First-principles data

a Cu2SiSe3(010) slab (Cc) (5.8 Å film) was studied in DFT-LDA (remark: doubtful: it includes the strain energy of another functional's geometry), where its surface energy σ equals 0.53 J m⁻². HfRuGe (Cc) was studied in HISS, where its density of states within about 0.4 eV of the Fermi energy equals 0.226 states/eV per atom. Within PET-MAD-S 1.6 (machine-learned potential), a Hg4ZnSe2Te3(100) slab (Imm2) (8.9 Å film) is found to have a surface energy σ of 0.20 J m⁻². Within DFT (PBEsol), In replacing Ge in a sheet of GeS (1 in 16) (remark: doubtful) is found to have an ionization energy of 5.88 eV. Within hybrid DFT (HSE06), a Rb2MgCl2Br2(100) slab (I4/mmm) (10.0 Å film) is found to have an electron affinity (EA) of 1.58 eV. Within DFT (r2SCAN), Cd replacing Ag in Ca2AgAl7 (P-4m2) (1 in 4) is found to have a density of states within about 0.4 eV of the Fermi energy of 0.227 states/eV per atom. Within DFT (r2SCAN), a Pb2CdSSe2(100) slab (I4mm) (8.4 Å film) is found to have a calculated VBM–CBM gap of 1.41 eV. The (10-10) surface of UHg2 (P6/mmm) (8.8 Å film) was studied in PBEsol+SOC, where its work function Φ equals 4.53 eV. a FeCo4(110) slab (I4/m) (13.2 Å film) was studied in BEEF-vdW, where its work function Φ equals 4.60 eV. Ag substituting for Pt (next to 1 Au, 10 Pt and 1 Sn) in Pt4AuSn (P21/m) (1 in 16) was studied in PET-MAD-S 1.6 (machine-learned potential), where its substitution energy equals 0.04 eV. Ce replacing Th in CaLa2ThN4 (I4/mmm) (1 in 4) was studied in PET-OMat-S (machine-learned potential), where its substitution energy equals 0.53 eV. The (110) surface of TiTaMoAl (P4mm) (11.5 Å film) was studied in DFT (PBEsol), where its calculated VBM–CBM gap equals 0.00 eV. Within PET-MAD-S 1.6 (machine-learned potential), Hf2ZrVN4 (R3m) is found to have an E_f of -1.73 eV atom⁻¹. Within DFT (r2SCAN), a neutral Hf vacancy in HfCoSi (P4/nmm) (24-atom cell, from the pure elements) is found to have a defect formation enthalpy ΔHf of 4.16 eV. Within SCAN+rVV10, a neutral Ta-on-Ti antisite in TiTa5Pt2 (P-4m2) (32-atom cell) is found to have a density of states within about 0.4 eV of the Fermi energy of 0.813 states/eV per atom. Within DFT (PBEsol), a Ru5Rh(10-10) slab (R32) (6.7 Å film) is found to have a surface energy σ of 3.69 J m⁻². Within DFT (r2SCAN), a neutral Pd vacancy in Pt5PdAg2 (C2/m) (32-atom cell) is found to have a density of states within about 0.4 eV of the Fermi energy of 1.011 states/eV per atom. Within TASK, Mo replacing Ga in GaP (1 in 16) is found to have a net μ_spin per cell of 1 Bohr magnetons and a highest spin magnetic moment among all atomic sites of 0.814 Bohr magnetons. In3AlAs3P (P4/mmm) was studied in DFT (PBEsol), where its density of states within about 0.4 eV of the Fermi energy equals 0.462 states/eV per atom. Y6SiC2I6 (C2/m) was studied in DFT-LDA, where its energy of mixing ΔE_mix (reference states: Y2CI2 and Y2SiI2, both in space group R-3m) equals 25.62 meV atom⁻¹. a SrRh2O6(11-20) slab (P-31m) (5.2 Å film) was studied in r2SCAN+D3(BJ)-ATM, where its magnetization M equals 0.00 μB per atom. a Fe3Co2Ni7(001) slab (C2) (6.0 Å film) was studied in DFT (PBEsol), where its ⟨dNN⟩ equals 2.433 angstrom, its slab thickness d between the centres of the outermost atoms equals 3.994 angstrom and its shortest interatomic distance equals 2.426 angstrom. Within DFT (PBEsol), Si substituting for Ga in chalcopyrite CuGaSe2 (I-42d) (1 in 8) is found to have a substitution energy of 1.68 eV. Pd8SbSe2 (C2/m) was studied in DFT-LDA, where its density of states within about 0.4 eV of the Fermi energy equals 0.547 states/eV per atom. Within r2SCAN+D3(BJ)-ATM, As substituting for O (4-fold site) in CaTiO3 (Imma) (1 in 24) is found to have a calculated largest Eg near the Fermi energy of 0.803 eV and a calculated E_gap (HOMO-LUMO) of 0.803 eV. As measured, undoped CaTiO3 (Pnma) has a band gap of 3.4 eV. P replacing Se (site 3 of 4) in a sheet of VPtSe4 (12.5% P) was studied in LDA+U, where its electron affinity (EA) equals 5.05 eV. Within N12-SX, MgBe2Zn2S5 (R3m) is found to have a calculated Eg (direct) of 4.183 eV and a direction-averaged hole mass mh (harmonic mean) of 0.572 m0. RbCrI3 (C2/m) was studied in DFT (r2SCAN), where its shortest interatomic distance equals 2.756 angstrom. NaLiN6 (P2/m) was studied in DFT (PBEsol), where its effective mass of electrons equals 1.22 m0. NbSe2 (Cm) was studied in r2SCAN+D3(BJ), where its mean atomic volume equals 22.0 Å³ per atom. As measured, NbSe2 (P-6m2) has a volume of 22.24 Å³/atom (diffraction). an AlSiP3(001) slab (Pnma) (12.1 Å film) was studied in hybrid DFT (HSE06), where its ionization energy equals 5.55 eV. a RbNbS3(110) slab (Cmc21) (12.2 Å film) was studied in DFT-LDA, where its ionization energy equals 4.74 eV.